Simulation summary

We ran PBE0 on Be3Sc2F12 (space group R-3c) and found that its volume per atom is 15 Å3/atom.
We ran r2SCAN+rVV10 on Ba2CoSb2 (space group Ibam) and found that its volume per atom is 35 Å3/atom.
When Ag2NbSbO6 (space group Imma) is calculated with DFT-r2SCAN, the volume per atom is 14 Å3/atom.
When Co3Al3Si4 (space group Im-3m) is calculated with DFT-PBE, the volume per atom is 13 Å3/atom.
We ran r2SCAN+rVV10 on InSb2Se4Br (space group C2/m) and found that its volume per atom is 28 Å3/atom. Measurements on it find a volume of 27.35 Å³/atom (293 K, diffraction).
We ran DFT-r2SCAN on MnFe2N (space group I4/mmm) and found that its volume per atom is 11 Å3/atom.
We ran r2SCAN+U on Sr2CoSbO6 (space group P-1) and found that its volume per atom is 12 Å3/atom.
When Bi2ThO4Cl2 (space group I4/mmm) is calculated with DFT-r2SCAN, the volume per atom is 18 Å3/atom.
We ran DFT-HSE06 on LiAsF6 (space group R-3) and found that its volume per atom is 13 Å3/atom.
We ran r2SCAN+U on Li3Co2RuO6 (space group C2) and found that its volume per atom is 9 Å3/atom.
We ran r2SCAN+rVV10 on SeOCl2 (space group P-1) and found that its volume per atom is 24 Å3/atom.
When AlSeCl7 (space group P3) is calculated with r2SCAN+rVV10, the volume per atom is 30 Å3/atom. In experiments on AlSeCl7 (P1), the volume is 28.02 Å³/atom (diffraction).
When NaAg4 (space group P21/m) is calculated with DFT-r2SCAN, the volume per atom is 21 Å3/atom.
When Ba2MnSbO6 (space group R-3m) is calculated with PBE+U, the volume per atom is 15 Å3/atom.
When Sr2CeO4 (space group I4/mmm) is calculated with DFT-PBE, the volume per atom is 18 Å3/atom.
We ran r2SCAN+U on CrNbF6 (space group P-1) and found that its volume per atom is 14 Å3/atom. When CrNbF6 (I4/mmm) is measured, the volume is 16.22 Å³/atom (293 K, diffraction).
We ran r2SCAN+rVV10 on Nb12Re5S2 (space group I4/mmm) and found that its volume per atom is 17 Å3/atom.
When PdAuF5 (space group P-1) is calculated with DFT-r2SCAN, the volume per atom is 15 Å3/atom.
We ran DFT-r2SCAN on ScAuSi (space group P-6m2) and found that its volume per atom is 18 Å3/atom. As measured, it has a volume of 17.42 Å³/atom (diffraction).
We ran r2SCAN+U on BaFe(CO3)2 (space group C2/m) and found that its volume per atom is 13 Å3/atom.
We ran DFT-r2SCAN on LaAuGa (space group P-6m2) and found that its volume per atom is 24 Å3/atom.
When rhombohedral LaCoO3 is calculated with DFT-PBE, the volume per atom is 11 Å3/atom. When LaCoO3 (Pm-3m) is measured, the volume is 11.15 Å³/atom (diffraction).
When CrVO2(CO3) (space group P-1) is calculated with DFT-r2SCAN, the volume per atom is 10 Å3/atom.
We ran DFT-r2SCAN on Mg3Ag (space group Pm-3m) and found that its volume per atom is 20 Å3/atom.